{"formula": "C10H12N2O8S2", "sg": "P-1, triclinic", "lab value": "volume = 10.53 Å³/atom (diffraction)", "xc": "HSE06+D3(BJ)", "volume [Å³ per atom]": 10.4}
{"formula": "ordered Ta0.5Nb0.5Al3", "sg": "P4/mmm, tetragonal", "xc": "r2SCAN meta-GGA", "volume [Å³ per atom]": 15.7}
{"formula": "Au5Zn4Ge", "sg": "P4/mmm", "case": "at 4 GPa", "xc": "HSE06 hybrid DFT", "volume [Å³ per atom]": 15.9}
{"formula": "YSi2", "sg": "Cmcm", "lab value": "YSi2 (P6/mmm): volume = 17.71 Å³/atom (diffraction)", "xc": "MACE-MPA-0 (machine-learned potential)", "volume [Å³ per atom]": 19.8}
{"formula": "C6H4Se4", "sg": "P21/c, monoclinic", "xc": "rVV10", "volume [Å³ per atom]": 15.4}
{"formula": "SrGd2Sc2O7", "sg": "I4/mmm, tetragonal", "xc": "PBE+U", "volume [Å³ per atom]": 13.9}
{"formula": "La4CuO7", "sg": "C2/m", "case": "+1.6% uniaxial strain along [100]", "xc": "MACE-MPA-0 (machine-learned potential)", "volume [Å³ per atom]": 15.5}
{"formula": "PdAg6", "sg": "R-3m, rhombohedral", "case": "external pressure of 10 GPa", "xc": "PET-MAD-S 1.6 (machine-learned potential)", "volume [Å³ per atom]": 15.8}
{"formula": "VTe2", "sg": "P63mc", "lab value": "VTe2 (C2/m): volume = 24.47 Å³/atom (diffraction)", "xc": "rev-vdW-DF2", "volume [Å³ per atom]": 25.2}
{"formula": "In2GaTe2S", "sg": "P4mm, tetragonal", "case": "external pressure of 1 GPa", "xc": "r2SCAN+D3(BJ)", "volume [Å³ per atom]": 27.6}
{"formula": "LiYbTe2", "sg": "Fd-3m", "xc": "HSE06 hybrid DFT", "volume [Å³ per atom]": 27.6}
{"formula": "Co5Ir", "sg": "P4/mmm, tetragonal", "xc": "DFT (PBEsol)", "volume [Å³ per atom]": 11.1}
{"formula": "Ba2Au3P3", "sg": "Immm, orthorhombic", "xc": "DFT (PBEsol)", "volume [Å³ per atom]": 22.0}
{"formula": "Al3PAs2", "sg": "I-4m2, tetragonal", "xc": "DFT (PBEsol)", "volume [Å³ per atom]": 22.1}
{"formula": "Ta2WCo5", "sg": "Pmmm, orthorhombic", "xc": "SevenNet-0 (machine-learned potential)", "volume [Å³ per atom]": 12.8}
{"formula": "MgCdZn5O7", "sg": "R3m, rhombohedral", "xc": "MACE-MPA-0 (machine-learned potential)", "volume [Å³ per atom]": 13.0}